Computed values

MnPt3 (P63/mmc), (0001) surface plane, 6.8 Å slab | HSE06 hybrid DFT | density of states within about 0.2 eV of the Fermi level 0.366 states/eV per atom | spin polarisation near the Fermi level 9.77 % | largest spin moment on one atom 4.459 μB
SrHOI (C2/m), neutral strontium vacancy (V_Sr), 32-site supercell, all Δμ = 0 relative to the elemental phases | N12 (remark: doubtful: it includes the strain energy of another functional's geometry) | defect formation energy 8.11 eV
V2ZnN (P63/mmc), (10-10) surface, 7.4 Å film | BEEF-vdW | work function 4.31 eV
Zr3Ir4 (R-3), Zn substituting for Ir (14-fold site), 1 in 16 | DFT (PBEsol) | density of states within about 0.4 eV of the Fermi level 0.643 states/eV per atom
MoCoPt14 (P4/mmm), neutral cobalt-on-platinum antisite (Co_Pt) (site 1 of 5), 32-site supercell | r2SCAN meta-GGA | mean outward shift of the defect site's first shell of neighbours -0.032 Å | largest shift of a host atom 0.033 Å
Ba3Sr5Ca2Zn2 (Imm2) | HSE06 hybrid DFT | volume 47.9 Å³/atom
In4BSb5 (Cm), neutral oxygen at an interstitial site (O_i), 30-site supercell, all Δμ = 0 relative to the elemental phases | TM (remark: doubtful: it includes the strain energy of another functional's geometry) | defect formation energy -3.25 eV
Hf2Co6B, (111) film, about 9 Å thick (on the ordered crystal's own axes) | PBEsol+DMFT | largest lasting moment of a d shell in the paramagnet 0.427 μB | largest instantaneous moment of a d shell 1.466 μB | mass enhancement of the quasiparticles 1.692
Au5Zn2Al2 (C2/m), (001) surface plane, 10.4 Å slab | r2SCAN meta-GGA | surface energy 0.67 J/m2
La4Sc (I4/mmm), (101) surface plane, 10.7 Å slab | HSE06 hybrid DFT (remark: doubtful: it includes the strain energy of another functional's geometry) | surface energy 0.92 J/m2
TlMnSbI6 (P312), (11-20) surface plane, 3.8 Å slab | DFT (PBEsol) | surface energy 0.14 J/m2
Hg2Zn4S5Se (P3m1), indium substitutional on mercury (In_Hg) (site 1 of 2), 1-in-6 replacement | r2SCAN meta-GGA | lattice constant a 3.947 Å | lattice constant c 19.83 Å | mean distance from the doped site to its 4 nearest neighbours 2.504 Å | change in volume per atom 0.889 %
TaAu5 (C2/m), (100) surface, 11.9 Å film | HISS | density of states within about 0.2 eV of the Fermi level 0.295 states/eV per atom
Ti4CdCu (Pmmn) | DFT (PBEsol) | volume 16.2 Å³/atom
CdSe (R3m), neutral Cd vacancy (site 3 of 3), 24-atom cell | HSE06 hybrid DFT | calculated widest gap near the Fermi level 1.172 eV | calculated gap between filled and empty levels 0.000 eV | net spin moment of the cell 1.999 μB | largest spin moment on one atom 0.304 μB; vs observed: CdSe (phase not stated): band gap = 1.7 eV (n-type electrode)
Ag3Cu4 (R3) | DFT-LDA (remark: doubtful: it includes the strain energy of another functional's geometry) | energy of formation 0.12 eV/atom
La4RhPd (P4/mcc), (101) surface, 4.7 Å film | WC | density of states within about 0.2 eV of the Fermi level 1.125 states/eV per atom
CsKRb2Ca4As4 (I4mm) | r2SCAN+rVV10 (remark: doubtful) | hole mass (harmonic mean over directions) 1.349 m_e
Zr2Zn3 (P4/mbm) | DFT (PBEsol) | energy of formation -0.29 eV/atom
Cs2RbScF6 (Fm-3m) | DFT-LDA | calculated band gap 6.26 eV
PdPtSb2 (P-3m1) | r2SCAN meta-GGA | density of states within about 0.2 eV of the Fermi level 0.477 states/eV per atom | mean Fermi velocity 7.168 10⁵ m/s
Ti4FeCoIn2 (P-1) | r2SCAN meta-GGA | density of states within about 0.4 eV of the Fermi level 0.802 states/eV per atom | energy of mixing from Ti2CoIn and Ti2FeIn in the C2/m structure 5.321 meV/atom
Mg4Zn2Cd2TeSSe6 (Cm) | r2SCAN meta-GGA | mean distance from S to its 4 nearest neighbours 2.453 Å | mean distance from Te to its 4 nearest neighbours 2.731 Å
Ge3S2I2 (C2/m) | r2SCAN meta-GGA | hole mass (harmonic mean over directions) 0.166 m_e
wurtzite InAs, aluminum substitutional on indium (Al_In), Al doping level: 12.5% | DFT (PBEsol) | calculated gap between filled and empty levels 0.000 eV
PbBi2Po4 (R-3m), freestanding sheet, 1 monolayer | SCAN+rVV10 | ionization energy 4.97 eV
TiNb2WC2 (Pm), silicon substitutional on carbon (Si_C) (next to 5 Nb and 1 Ti), 1-in-8 replacement | r2SCAN+D3(BJ) | density of states within about 0.4 eV of the Fermi level 0.490 states/eV per atom
RbIF (I4/mmm) | PET-MAD-S 1.6 (machine-learned potential) | volume 30.3 Å³/atom
Cs2TiClBr5 (I4mm) | HSE06 hybrid DFT | mean electron mass 2.36 m_e
Ca7CuPt2O12 (C2) | r2SCAN meta-GGA | lattice constant a 9.145 Å | lattice constant b 9.310 Å | lattice constant c 6.487 Å
MgB7 (C2/m), Cd substituting for B (site 2 of 5), 1 in 56 | HSE06 hybrid DFT | calculated widest gap near the Fermi level 0.267 eV | calculated gap between filled and empty levels 0.000 eV; vs observed: undoped MgB7 (Imma): band gap = 1.9 eV (single crystal, UV-vis spectroscopy)
Nb2Mo2O11 (R-3m), sheet, 1 layer | mTASK (remark: doubtful) | hole mass (harmonic mean over directions) 1.563 m_e